Within SCAN, Li9Be2As2O2Cl3 (I4/mmm) is found to have a calculated direct band gap of 1.64 eV. Within hybrid DFT (HSE06), Cs3Sb2Br9 (cesium antimony bromide) (No. 164) is found to have a calculated direct band gap of 2.38 eV. Measurements on Cs3Sb2Br9 (P-3m1) find an optical gap of 2.3 eV (powder).